First-principles data

MnMoF5 (C2/c) was studied in r2SCAN+U (remark: elastically unstable), where its C11 equals 130 GPa, its C12 equals 12.4 GPa, its C13 equals 58.8 GPa, its C22 equals 138 GPa, its C23 equals 47.5 GPa and its C33 equals 113 GPa.

SrScAu2Ga2 (P-3m1) was studied in r2SCAN, where its average atomic basin volume of strontium from Bader analysis equals 20.1 Å^3, its average atomic basin volume of scandium from Bader analysis equals 11.1 Å^3, its average atomic basin volume of gold from Bader analysis equals 29.6 Å^3 and its average atomic basin volume of gallium from Bader analysis equals 19.7 Å^3.

Within r2SCAN, SrAu10Ga2 (Fmmm) is found to have a V/N of 19.1 Å³/atom.

Na2PbAt4 (Cmmm) was studied in r2SCAN+rVV10 shifted to the HSE06 gap, where its refractive index in the long-wavelength limit equals 2.31, its electronic part of the relative permittivity (εel) equals 5.36, its optical constant n at 589 nm equals 2.50, its double refraction at long wavelengths equals 0.015, its double refraction for 589 nm light equals 0.029 and its reciprocal dispersive power equals 8.9.

Li4Hg3Bi (I4/mmm) was studied in r2SCAN, where its hyperbolic window width equals 0.09 eV and its average imaginary part of the interband relative permittivity (800–2500 nm) equals 39.

Within r2SCAN, cubic Laves phase PuCo2 is found to have a mean Bader charge on plutonium atoms of 0.88 e and a mean Bader charge on cobalt atoms of -0.44 e.

Within r2SCAN+rVV10, Ba4SiAs4 (P4_2/nmc) is found to have a V/N of 32.9 Å³/atom. In the lab, Ba4SiAs4 (P-43n) shows a volume of 32.73 Å³/atom (diffraction).

Within r2SCAN, MnAu4Zn (C2/m) is found to have a magnetization M of 0.00 μB per atom.

KAuPaTe4 (P2_1/m) was studied in r2SCAN+rVV10, where its theoretical Eg equals 0.00 eV.

Within r2SCAN, Sc5IrGa4 (P4/mmm) is found to have an optical dielectric constant (real part, 633 nm) of -1.1 and an Im(ε) at 633 nm of 26.

MgPd2Pt4 (C2/m) was studied in r2SCAN, where its N(EF) including spin-orbit coupling equals 0.99 per eV per atom.

CaFe4O6 (Cmcm) was studied in r2SCAN+U, where its bulk modulus K equals 169 GPa.